First-principles data

We ran PET-MAD-S 1.6 (machine-learned potential) on a TaSn<sub>2</sub>(0001) slab [P6<sub>4</sub>22] (d<sub>slab</sub> = 14.8 Å) and found that its surface formation energy is 1.20 J m-2.
We ran r2SCAN+SOC on a TaW<sub>2</sub>Mo<sub>2</sub>(10-11) slab [R-3m] (d<sub>slab</sub> = 11.2 Å) and found that its surface formation energy is 3.85 J m-2.
In the lab, FeAl (Pm-3m) shows an ordered moment of 0 μB (for Fe). We ran HSE on FeAl [Imma] and found that its density of states within about 0.2 eV of the Fermi energy is 0.380 states/eV per atom, its spin polarisation of the electronic states near the Fermi level is -58.90 % and its largest local spin magnetic moment μ<sub>spin</sub> is 2.787 Bohr magnetons.
When the (010) surface of InAl2N3 [Imm2] (14.6 Å film) is calculated with TM, the EA is 4.36 eV.
We ran GGA-PBEsol on a film, in (100) orientation, of HfGe<sub>2</sub> (≈8 Å thick, Ge → Sn substitution at the outermost Ge sites) and found that its average nearest-neighbor distance is 2.711 Å, its height difference Δz between the highest and lowest atoms is 6.880 Å and its distance from a substituted site to the nearest host atom in the film is 3.062 Å.
In experiments on Al2O3 (corundum, R-3c), the formation enthalpy is -1675.7 kJ/mol (single crystal, 298.15 K, combustion calorimetry). We ran DFT-LDA on theta-Al<sub>2</sub>O<sub>3</sub> [C2/m] (remark: doubtful: it includes the strain energy of another functional's geometry) and found that its E<sub>form</sub> is -3.34 eV/atom.
When PtAu<sub>2</sub>Zn [P4mm] is calculated with DFT-LDA, the second-order elastic constant C<sub>33</sub> is 216.8 GPa, the second-order elastic constant C<sub>44</sub> is 71.23 GPa and the isotropic Poisson ratio (VRH) is 0.399.
We ran r²SCAN on the (110) surface of TiAgAl2 [P4mm] (10.5 Å film) and found that its electron work function is 4.10 eV.
We ran DFT-LDA on Mn substituting for Ta in TaCr2 [Fd-3m] (1 in 8) (remark: doubtful: it includes the strain energy of another functional's geometry) and found that its substitutional energy is 1.40 eV.
When Sn<sub>As</sub> in PdAsO<sub>4</sub> [I4<sub>1</sub>md] (1/6 substitution) is calculated with MACE-MPA-0 (machine-learned potential), the substitutional energy is -1.28 eV.
When a MgLaSi<sub>2</sub>(110) slab [I4<sub>1</sub>/amd] (d<sub>slab</sub> = 4.5 Å) is calculated with GGA-PBEsol, the electron work function is 3.56 eV.
We ran SCAN+rVV10 on Y<sub>8</sub>As<sub>3</sub>Te<sub>4</sub>S [R-3m] and found that its density of states within about 0.4 eV of the Fermi energy is 0.362 states/eV per atom.
We ran PET-OMAD-S (machine-learned potential) on a Pb<sub>2</sub>HgS<sub>3</sub>(100) slab [C2/m] (d<sub>slab</sub> = 18.0 Å) and found that its surface formation energy is 0.37 J m-2.
When Ba<sub>4</sub>La<sub>4</sub>Sb<sub>3</sub>As [Amm2] is calculated with r²SCAN, the bulk modulus is 35 GPa.
We ran PET-OMat-S (machine-learned potential) on Ti<sub>12</sub>Hf<sub>3</sub>In [Imm2] and found that its polycrystalline transverse sound velocity is 2.137 km/s and its Debye temperature from elastic constants is 270.1 K.
We ran GGA-PBEsol on Ir<sub>5</sub>Pt [Cmmm] and found that its Debye temperature from elastic constants is 415.6 K.
We ran r2SCAN+D3(BJ) on Ta5S8 [C2/m] and found that its cell volume per atom is 17.9 Å^3/atom.
We ran GGA-PBEsol on a film, in (100) orientation, of SrPd<sub>2</sub>Sb<sub>2</sub> (≈14 Å thick, Pd → Pt substitution at the outermost Pd sites) and found that its density of states within about 0.2 eV of the Fermi energy is 0.484 states/eV per atom.
When a film, in (100) orientation, of AgAlO<sub>2</sub> (approximately 11 Å thick) is calculated with HSE, the EA is 4.40 eV.
When Cr<sub>4</sub>BC [Fdd2] is calculated with r²SCAN, the E<sub>form</sub> is 0.01 eV/atom.
When La<sub>3</sub>PdGa<sub>3</sub>Ge<sub>2</sub> [P-62m] is calculated with HSE, the density of states within about 0.4 eV of the Fermi energy is 0.349 states/eV per atom, the shear modulus (VRH average) is 36.80 GPa, the E<sub>Hill</sub> is 94.78 GPa, the second-order elastic constant C<sub>11</sub> is 98.55 GPa, the second-order elastic constant C<sub>12</sub> is 61.53 GPa and the second-order elastic constant C<sub>13</sub> is 51.48 GPa.
We ran GGA-PBEsol on Ta substituting for Zn in ZnSnSb2 [I-42d] (1 in 8) (remark: doubtful: the moment doesn't fit the electron count, so bands are partly filled on this k-mesh) and found that its net spin magnetization integrated over the cell is 1.626 Bohr magnetons and its largest local spin magnetic moment μ<sub>spin</sub> is 0.705 Bohr magnetons.
We ran vdW-DF2 on Fe<sub>W</sub> in scheelite-type BaWO<sub>4</sub> (1/4 substitution) and found that its net spin magnetization integrated over the cell is 2.001 Bohr magnetons and its largest local spin magnetic moment μ<sub>spin</sub> is 1.208 Bohr magnetons.
Experiment gives MgTiO3 (R-3) a = 5.055, c = 13.894 Å (ilmenite-type rhombohedral, powder XRD). We ran HSE on geikielite (MgTiO<sub>3</sub>) and found that its unit-cell edge length a is 5.043 Å and its lattice constant c is 13.87 Å.